At the DFT-r2SCAN level, Ti-site Pb in NiAs-type titanium(II) sulfide (site fraction 1/18) shows a lattice constant a of 3.325 Å, a lattice constant c of 6.489 Å, a mean distance from the doped site to its 6 nearest neighbours of 2.735 Å and a change in volume per atom of 4.782 %.
According to DFT-r2SCAN, the (110) tetragonal Zr2HfN3 surface (I4/mmm, no. 139) (slab thickness = 9.1 Å) has a work function of 1.94 eV.
According to DFT-PBE, rhombohedral CdZn5S2Se4 (R3, no. 146) has a mean electron effective mass of 0.12 m_e.
According to DFT-PBEsol, the (0001) surface of MoSn2 (P6222) (12.3 Å film) has a mean distance to the nearest neighbour of 2.773 Å, a distance between the film's outermost nuclei of 10.13 Å and a shortest distance between two atoms of 2.670 Å.
According to PET-OMat-S+D3(BJ) (machine-learned potential), Mg3CdHg2Zn2Te8 (C2) has a bulk modulus of 40 GPa.
At the DFT-PBEsol level, monoclinic NiFeBa2F8 (Cm, no. 8) (remark: doubtful) shows a density of states within about 0.4 eV of the Fermi level of 0.318 states/eV per atom and a spin polarisation near the Fermi level of -99.97 %.
At the SevenNet-l3i5 (machine-learned potential) level, the (010) M'-yttrium orthotantalate surface (P2/c, no. 13) (slab thickness = 5.5 Å) shows a surface energy of 0.54 J/m2.
According to DFT-r2SCAN, orthorhombic TiSnO4 (Pmmm, no. 47) has a volume of 11.3 Å³/atom.
At the DFT-PBE level, MgCdZnO3 (Cmc21) shows a lattice constant a of 3.401 Å, a lattice constant b of 18.11 Å, a lattice constant c of 5.312 Å, a density of 5.079 g/cm³, a mean distance to the nearest neighbour of 2.031 Å and a mean distance from O to its 4 nearest neighbours of 2.081 Å.
At the DFT-PBEsol level, tetragonal Ti4CN (I-4m2, no. 119) shows a formation energy of -1.08 eV/atom.
At the DFT-r2SCAN level, orthorhombic cadmium orthostannate (Pbam, no. 55) (remark: doubtful: it includes the strain energy of another functional's geometry) shows a formation energy of -1.58 eV/atom.
At the DFT-PBE level, the (10-10) R8 germanium surface (slab thickness 9.4 Å, H-passivated) shows a distance between the film's outermost nuclei other than H of 9.769 Å and a shortest distance between two atoms other than H of 2.450 Å.
At the CHGNet 0.3.0+D3(BJ) (machine-learned potential) level, an isolated sheet of rhombohedral antimony tritelluride (R-3m, no. 166) (2-layer stack) shows a cleavage energy of 0.38 J/m2.
According to DFT-PBEsol, monoclinic Ni2Fe6As3P (Pm, no. 6) has a volume of 11.6 Å³/atom.
According to DFT-r2SCAN, Sn-site In (site 1 of 2) in orthorhombic Sn4ZnMgO10 (Amm2, no. 38) (site fraction 1/12) (remark: doubtful: it includes the strain energy of another functional's geometry) has a substitution energy of 1.96 eV.
According to DFT-r2SCAN, the (110) tetragonal CuAgCo2 surface (P4mm, no. 99) (slab thickness = 7.6 Å) (remark: doubtful: it includes the strain energy of another functional's geometry) has a surface energy of 1.60 J/m2.
According to HSEsol, the (010) monoclinic InCu2ScO4 surface (C2/m, no. 12) (slab thickness = 8.1 Å) has an electron affinity of 3.23 eV.
According to PBE+D3(BJ), trigonal SnPb2Br2I4 (P3m1, no. 156) has a lattice constant a of 4.484 Å and a lattice constant c of 20.22 Å.
According to PBEsol+D3, the (110) CsCl-type rubidium iodide surface (Pm-3m, no. 221) (slab thickness = 15.4 Å) has an electron affinity of 1.45 eV. Experimentally, RbI (Fm-3m) has an electron affinity of 1.1 eV.
At the DFT-PBEsol level, S-site As in cubic dipotassium sulfide (Fm-3m, no. 225) (site fraction 1/8) shows a net spin moment of the cell of 1.001 μB and a largest spin moment on one atom of 0.325 μB.
At the HSE06@PBE level, an isolated sheet of monoclinic gallium(II) telluride (1-layer-thick film) shows a calculated band gap of 2.00 eV. In the lab, GaTe (C2/m) shows a band gap of 1.67 eV (nanostructure, 4 layers, room-temperature photoluminescence peak).
At the DFT-PBEsol level, Ta substituting for Zr in ZrO2 (P42/nmc) (1 in 8) shows a net spin moment of the cell of 0.904 μB and a largest spin moment on one atom of 0.276 μB.
According to DFT-PBEsol, a neutral Nb antisite on the Ta site (site 1 of 2) in orthorhombic NbTa3C4 (Pmmm, no. 47) (32 atoms per supercell) has a mean outward shift of the defect site's first shell of neighbours of 0.010 Å and a largest shift of a host atom of 0.011 Å.
At the PET-MAD-S 1.6 (machine-learned potential) level, the (11-20) rhombohedral Pb2SSe surface (R-3m, no. 166) (slab thickness = 8.5 Å) shows a surface energy of 0.28 J/m2.